First-principles data

Calculations on Hg5Cd5Te2S8 [I-4] with r²SCAN+rVV10 yield a V/N of 26.8 Å³ per atom.
Calculations on iridium(IV) sulfide (IrS2) [P-1] with r2SCAN yield a V/N of 18.9 Å³ per atom. Measurements on IrS2 (Pnma) find a volume of 16.54 Å³/atom (diffraction).
With r2SCAN, we obtain for AcAl3 [Cmcm] a V/N of 24.2 Å³ per atom.
With r2SCAN, we obtain for Zn14InGa3O20 [Pm] a V/N of 11.6 Å³ per atom.
Calculations on KInO2 [Pna2_1] with HSE06 yield a V/N of 18.9 Å³ per atom.
Calculations on Ni8Cu3Ga4Sn2Ge2 [R-3m] with r2SCAN yield a V/N of 13.4 Å³ per atom.
With r²SCAN+rVV10, we obtain for Na5TaWSe8 [P-4] a V/N of 27.1 Å³ per atom.
With r²SCAN+rVV10, we obtain for CsNaAgSeCl [Cmc21] a V/N of 29.2 Å³ per atom.
With r2SCAN, we obtain for HfZrO4 [P21] a V/N of 11.2 Å³ per atom.
With r2SCAN, we obtain for Zr10Pb3B14Bi [P3m1] a V/N of 14.1 Å³ per atom.
With r2SCAN, we obtain for FePt8 [I4/mmm] a V/N of 15.0 Å³ per atom.
Calculations on Bi8In3IrTa4O27S [P1] with HSE06 yield a V/N of 14.5 Å³ per atom.